DFT results

r²SCAN predicts that FSY (No. 187) has a volume of 16.9 Å³/atom. Experiment gives FSY (P63/mmc) a volume of 19.88 Å³/atom (diffraction). G0W0 with spin-orbit coupling predicts that AsCd2InS2 (No. 44) has a calculated band gap of 1.33 eV. HSE06 predicts that CuGaGe4Ni4Ti5 (No. 160) has a calculated band gap of 0.69 eV. Ziman's formula (on r²SCAN's electron-phonon coupling, with PBEsol's spin-orbit correction) gives Al3Ir4Zn (No. 229) (spin-orbit: if heavy) a rise of the phonon-limited resistivity with temperature at 300 K in r2SCAN, with any correction for spin-orbit coupling of 0.382 % per K.